Simulation summary

| formula | symmetry | system | theory | remark | largest spin moment on one atom [μB] | energy relative to the unstrained cell [meV/atom] | mean in-plane stress, positive in tension [GPa] | observed |
|---|---|---|---|---|---|---|---|---|
| Ba2MnTeO6 | Fm-3m | ε_biax = -0.75% in the (001) plane | PBE0 | not the ground state | 4.417 | 0.979 | -1.533 | unstrained Ba2MnTeO6 (Fm-3m): ordered moment = 4.34 μB (for Mn, 2.1 K, neutron powder diffraction) |